{"compound": "trigonal Se", "space_group": "P3221", "system": "at 6 GPa", "method": "HSE06@PBE", "calculated band gap [eV]": 0.72, "experiment": "Se (P3121) at ambient pressure: band gap 1.8 eV (0 K)"}
{"compound": "SnSb2S2Te2", "system": "atomically thin sheet, biaxially strained in plane by +1%", "method": "revPBE", "remark": "doubtful: the k-points may have missed a band edge, or a crossing of bands", "calculated band gap [eV]": 0.28}
{"compound": "TaTiGeSi3", "space_group": "C222, no. 21", "system": "biaxial ε∥ = -3%, (010) plane", "method": "PBEsol", "calculated band gap [eV]": 0.00}
{"compound": "alpha-Co", "space_group": "P63/mmc, no. 194", "system": "biaxial ε∥ = +1.6%, (0001) plane", "method": "PBEsol", "calculated band gap [eV]": 0.00, "experiment": "unstrained Co (P63/mmc): band gap 0 eV (a metal, no gap)"}
{"compound": "Ta2O5", "space_group": "Cmmm, no. 65", "system": "+1.6% equibiaxial strain in (001), other strain components zero", "method": "HSE06@PBE", "calculated band gap [eV]": 3.95, "experiment": "unstrained Ta2O5 (Amm2): band gap 4.0 eV (powder, diffuse reflectance)"}
{"compound": "GaN", "space_group": "P63/mmc, no. 194", "method": "B3LYP", "calculated band gap [eV]": 2.76, "experiment": "GaN (P63mc): band gap 3.39 eV (bulk)"}
{"compound": "Ga2AlAs3", "space_group": "Imm2", "system": "+2% biaxial strain in the (001) plane", "method": "HSE06@PBE", "calculated band gap [eV]": 1.39}
{"compound": "ordered Cd0.5Zn0.5Te", "space_group": "R3m, no. 160", "method": "PBEsol", "calculated band gap [eV]": 0.53}
{"compound": "GaIn3P2As2", "space_group": "Amm2, no. 38", "method": "HSE06@PBE", "calculated band gap [eV]": 0.79}
{"compound": "CuAu-ordered GaAlN2", "space_group": "P-4m2", "method": "HSE06@PBE", "calculated band gap [eV]": 3.95}
{"compound": "GaY3N4", "space_group": "P3m1, no. 156", "system": "external pressure of 16 GPa", "method": "PBE", "calculated band gap [eV]": 0.96}
{"compound": "ordered Si0.5Ge0.5", "space_group": "P63mc, no. 186", "method": "GFN1-xTB (tight binding)", "calculated band gap [eV]": 0.00, "experiment": "Si0.5Ge0.5 (alloy, amorphous): optical gap 1.45 eV (film, hydrogenated a-Si,Ge:H, about 50 at.% Ge, glow discharge, Tauc plot)"}
{"compound": "Mg2STe", "space_group": "P3m1", "method": "GW (G0W0 from PBE)", "calculated band gap [eV]": 2.87}
{"compound": "VFe2Al", "space_group": "Fm-3m", "system": "-4.5% uniaxial strain along [001]", "method": "PBEsol", "calculated band gap [eV]": 0.00}
{"compound": "TiTa5C6", "space_group": "Cmmm, no. 65", "method": "WC", "calculated band gap [eV]": 0.00}
{"compound": "AlInZn3O6", "space_group": "R3m, no. 160", "method": "PBE", "calculated band gap [eV]": 1.56}
{"compound": "Pb8S6SeTe", "space_group": "R-3m", "system": "-1% uniaxial strain along [0001]", "method": "PBE", "calculated band gap [eV]": 0.45}
{"compound": "Hf2PbSrO6", "space_group": "P4/mmm, no. 123", "method": "GW (G0W0 from PBE)", "calculated band gap [eV]": 3.83}
{"compound": "HfSi2O6", "space_group": "C222, no. 21", "system": "external pressure of 12 GPa", "method": "HSE06", "calculated band gap [eV]": 5.87}
{"compound": "SnGeO4", "space_group": "P321", "system": "at 2 GPa", "method": "r2SCAN", "calculated band gap [eV]": 2.82}
{"compound": "PdCl2", "space_group": "P42/mnm, no. 136", "method": "revTPSS", "calculated band gap [eV]": 0.00}
{"compound": "RbBiS2", "space_group": "R-3m", "method": "PBE+D3(BJ)", "calculated band gap [eV]": 1.32, "experiment": "band gap 1.36 eV (300 K, thermal gap)"}
{"compound": "SbBiSe2Te", "system": "atomically thin sheet", "method": "HSE06", "calculated band gap [eV]": 1.25}
{"compound": "ordered Mg0.25Zn0.75O", "space_group": "Cm, no. 8", "method": "HSE06", "calculated band gap [eV]": 3.14, "experiment": "Mg0.25Zn0.75O (alloy, wurtzite, P63mc): band gap 3.8 eV (film, 300 K, optical absorption)"}
{"compound": "Hg2Mn2SeTe3", "space_group": "P3m1", "method": "r2SCAN", "remark": "doubtful: it relaxed to a cell whose proportions differ from the given one's by over 8%", "calculated band gap [eV]": 0.00}
{"compound": "AlCuTe2", "space_group": "P3m1, no. 156", "system": "biaxial ε∥ = -1%, (0001) plane", "method": "PBE", "calculated band gap [eV]": 0.00, "experiment": "unstrained AlCuTe2 (I-42d): band gap 2.06 eV"}
{"compound": "wurtzite SiC", "system": "ε_[0001] = -1%, uniaxial", "method": "HSE06@PBE", "calculated band gap [eV]": 3.26, "experiment": "unstrained SiC (2H, P63mc): band gap 3.2 eV"}
{"compound": "Si2CGe", "space_group": "Cm", "system": "+2.4% uniaxial strain along [100]", "method": "LDA", "calculated band gap [eV]": 0.00}
{"compound": "InCuI4", "space_group": "P-3m1, no. 164", "method": "PBE+D3(BJ)", "calculated band gap [eV]": 0.00}
{"compound": "Cs2SeBr6", "space_group": "Fm-3m, no. 225", "system": "ε_[111] = -2.4%, uniaxial", "method": "PBEsol", "calculated band gap [eV]": 1.68}
{"compound": "AlGaS3", "space_group": "C2/m, no. 12", "method": "HSE06@PBE", "calculated band gap [eV]": 2.32}
{"compound": "Sb2S3", "system": "sheet", "method": "PBE+D3(BJ)", "calculated band gap [eV]": 0.77}